First-principles data

Calculations on MnFeCo4Ni4 [Pmm2, No. 25] with MEAM (force field) yield a K_0 of 193 GPa.
Calculations on a 2D sheet of ordered GeSe0.5Te0.5 [Pmc2_1, No. 26] (1 layer) with MS1 (remark: doubtful: it includes the strain energy of another functional's geometry) yield an E_form of 0.0 eV per atom.
With r²SCAN, we obtain for a v_La^{0} center (site 2 of 2) in NaLa2TaO6 [R3, No. 146] (30-atom cell) (remark: doubtful) a net spin magnetisation per cell of 3 Bohr magnetons.
Calculations on a slab model of the (11-20) surface of Sc4Pt2CuZn (about 9 Å thick ({110} on the underlying cubic axes)) with HSE yield a D(E) averaged from about 0.2 eV below to about 0.2 eV above E_F of 0.599 states/eV per atom.
Calculations on AsS [C2/m] with r²SCAN+D3(BJ) (remark: doubtful: it relaxed to a cell whose proportions differ from the given one's by over 8%) yield a volume per atom of 24 Å^3/atom. Measurements on AsS (P21/c) find a volume of 24.89 Å³/atom (293 K, diffraction).
Calculations on Li substituting for Mg (next to 6 Mg and 8 Zn) in Mg5PtZn4 [P4/mmm] (1 in 20) with GGA-PBEsol yield a substitution energy E_sub of -0.2 eV.
With HSE, we obtain for the (100) face of UCuBi2 [P4/nmm, No. 129] (9.0 Å film) (remark: not the ground state) a D(E) averaged from about 0.2 eV below to about 0.2 eV above E_F of 0.319 states/eV per atom, a spin polarization ratio near the Fermi energy of 22.33 % and a largest single-site spin moment (m_max) of 2.631 Bohr magnetons.
With rVV10, we obtain for a Zn_Nb center in 2H-NbS2 (1 in 8) (remark: doubtful: the cells may differ in a second way, such as a distortion that only some of them made, so their differences needn't come from the stated change) a D(E) averaged from about 0.4 eV below to about 0.4 eV above E_F of 0.650 states/eV per atom.
With HSE, we obtain for the (100) surface of SrRh2As2 [I4/mmm] (6.0 Å film) (remark: doubtful: it includes the strain energy of another functional's geometry) a γ_surf of 1.1 J m-2.
Calculations on AgAu7CuSn2 [Cm] with r²SCAN yield a calculated electronic band gap of 0.0 eV.
Calculations on Ta substituting for Zr in ZrPdSi [Pnma] (1 in 8) with GGA-PBEsol yield a substitution energy E_sub of 1.2 eV.
With LDA, we obtain for a P_Si center (site 10 of 10) in SnSi10C [Pm, No. 6] (1 in 40) (remark: doubtful: it includes the strain energy of another functional's geometry) a substitution energy E_sub of -0.3 eV.
Calculations on a (001) film of CuSn2 (about 12 Å thick) with LDA yield a work function φ of 4.5 eV.
Calculations on a Zn_Ga center in Ga2SiS [I-42d, No. 122] (1 in 20) with vdW-DF2 (remark: doubtful: it includes the strain energy of another functional's geometry) yield a substitution energy E_sub of 0.6 eV.
Calculations on a v_Mg^{0} center in MgTiPt6 [P4/mmm, No. 123] (32-atom cell) with r²SCAN yield an average outward relaxation of the first-neighbor shell around the defect of -0.035 Å and a displacement d_max of the most displaced host atom of 0.036 Å.
With BEEF-vdW, we obtain for the (100) face of UCoP2 [P4/nmm, No. 129] (5.5 Å film) a D(E) averaged from about 0.2 eV below to about 0.2 eV above E_F of 1.440 states/eV per atom, a spin polarization ratio near the Fermi energy of 51.56 % and a largest single-site spin moment (m_max) of 2.281 Bohr magnetons.